TaTi3Pt2Al6 in P3m1
functional: PBEsol+SOC
N(E) within ~0.4 eV of E_F: 0.809 states/eV per atom
largest local magnetic moment (spin contribution): 0.349 μB
magnitude of the largest atomic orbital magnetic moment: 0.010 μB

Mg2ZnSSe2 in Cmc2_1, No. 36, (100) face, 18.5 Å film
functional: DFT-LDA
remark: doubtful: it includes the strain energy of another functional's geometry
specific surface energy: 0.6 J/m^2

WReO6 in Amm2, No. 38, two-dimensional crystal, 2 layers
functional: DFT-LDA
remark: doubtful
workfunction: 6.1 eV

Ta3AgAu in I4mm, No. 107
functional: r2SCAN meta-GGA
N(E) within ~0.4 eV of E_F: 0.563 states/eV per atom
modulus of rigidity (Hill average): 71.84 GPa
Hill-averaged Young's modulus: 191.6 GPa
mixing enthalpy with respect to I4/mmm Ta3Ag2 and I4/mmm Ta3Au2: -6.074 meV per atom
Voigt-Reuss-Hill Poisson ratio ν_VRH: 0.334
speed of sound (longitudinal, polycrystalline): 4.232 km/s

Cu4Co2SiGeO10 in Cm
functional: PET-OMat-S (machine-learned potential)
K_0: 104 GPa

Cd3SnSe4 in I-42m, No. 121, Li_Sn center, 1 in 4
functional: vdW-DF
remark: doubtful
total spin moment per cell: 0.000 μB
largest local magnetic moment (spin contribution): 0.000 μB

Hf6MnSn2 in P-62m, No. 189, neutral V_Sn center, 27-atom cell
functional: HSE12s
N(E) within ~0.4 eV of E_F: 0.764 states/eV per atom

Zr4GaAl in P4/mcc, No. 124, Pb_Ga center, 1 in 4
functional: HSEsol
N(E) within ~0.4 eV of E_F: 0.743 states/eV per atom

Tl2ZrF6 in P-3m1, No. 164, (10-10) face, 10.5 Å film
functional: DFT (PBEsol)
specific surface energy: 0.1 J/m^2

TaMo3 in P4/nmm, No. 129
functional: DFT (PBEsol)
N(E) within ~0.4 eV of E_F: 0.484 states/eV per atom

γ′-TaCo3, Zr_Co center, 1 in 24
functional: r2SCAN meta-GGA
N(E) within ~0.4 eV of E_F: 0.818 states/eV per atom

TiCoGe2 in P4/nmm, No. 129, (100) face, 7.4 Å film
functional: optPBE-vdW
N(E) within ~0.2 eV of E_F: 0.642 states/eV per atom

Na2BiSbO4 in C2, No. 5, Cl_O center (3-fold site), 1 in 16
functional: r2SCAN meta-GGA
average distance from the dopant site to its 3 nearest neighbors: 2.703 Å
change in average atomic volume: 5.738 %

CdS in R3m, No. 160, (11-20) face, 10.3 Å film
functional: GAM
remark: doubtful: it includes the strain energy of another functional's geometry
specific surface energy: 0.4 J/m^2

SrCuO2, (100) film, about 9 Å thick, with Co for the outermost Cu
functional: r2SCAN meta-GGA
N(E) within ~0.2 eV of E_F: 0.249 states/eV per atom
largest local magnetic moment (spin contribution): 2.038 μB

ScFe6Ge4 in R-3m, No. 166, (0001) face, 13.1 Å film
functional: r2SCAN+rVV10
remark: not the ground state; doubtful: it includes the strain energy of another functional's geometry
specific surface energy: 1.8 J/m^2

Hf5GaSb3 in P6_3/mcm, No. 193, Ge_Ga center, 1 in 4
functional: HSEsol
N(E) within ~0.4 eV of E_F: 0.326 states/eV per atom

Zn4SnGeO8 in I-4m2, No. 119, Al_Zn center, 1 in 8
functional: AM05
remark: doubtful: it includes the strain energy of another functional's geometry
substitution energy E_sub: -2.9 eV

TiTaW6 in P4/mmm, V substituting for Ta, 1 in 4
functional: r2SCAN meta-GGA
N(E) within ~0.4 eV of E_F: 0.590 states/eV per atom

La2Pd3InSn4 in P-4m2, No. 115, neutral V_Sn center (site 2 of 3), 30-atom cell, from the pure elements
functional: r2SCAN+SOC
remark: doubtful: it includes the strain energy of another functional's geometry
defect formation enthalpy ΔH_f: 1.8 eV

Pd, Hf_Pd center, 1 in 27
functional: MS-PBEl
N(E) within ~0.4 eV of E_F: 1.398 states/eV per atom

VSiGe in P3212
functional: HSE06 hybrid DFT
computed bandgap energy: 0.0 eV

Y2Ni2Ga in Immm, No. 71, (100) face, 4.1 Å film
functional: HSE06 hybrid DFT
N(E) within ~0.2 eV of E_F: 0.796 states/eV per atom

chalcopyrite CuGaS2 in I-42d, No. 122, Sn_Ga center, 1 in 8
functional: mBEEF
remark: doubtful
total spin moment per cell: 0.111 μB
largest local magnetic moment (spin contribution): 0.024 μB

InBi in P4/nmm, No. 129, P_Bi center, 1 in 16
functional: DFT-LDA
remark: doubtful: it includes the strain energy of another functional's geometry
substitution energy E_sub: 0.5 eV

Co2LiGe in P4/mmm, No. 123
functional: PET-OMat-S (machine-learned potential)
V/N: 11 Å^3/atom
measured: Co2LiGe (Fm-3m): volume 11.41 Å³/atom (diffraction)

Ga3Al5P4As4 in R3m, No. 160, neutral V_P center (site 3 of 4), 48-atom cell
functional: B3LYP
computed maximum gap around the Fermi energy: 0.319 eV
computed energy gap between occupied and unoccupied states: 0.000 eV

K2IrBr6 in C2/m, No. 12, neutral Br_Ir center, 36-atom cell
functional: r2SCAN meta-GGA
remark: doubtful
total spin moment per cell: 1.994 μB

W2Mo2Co in Cm
functional: HSE06 hybrid DFT
remark: doubtful: it includes the strain energy of another functional's geometry
E_form: 0.1 eV per atom

KVS2O8 in C2/m, No. 12, neutral native vanadium interstitial, 36-atom cell
functional: LDA+U
total spin moment per cell: 11 μB
largest local magnetic moment (spin contribution): 2.761 μB

TiMo3S8 in Pmm2, No. 25
functional: HSE06+D3(BJ)
N(E) within ~0.4 eV of E_F: 0.177 states/eV per atom

BaTeO4 in P2_1/c, No. 14, P_O center (site 2 of 4), 1 in 32
functional: DFT (PBEsol)
total spin moment per cell: 1 μB
largest local magnetic moment (spin contribution): 0.509 μB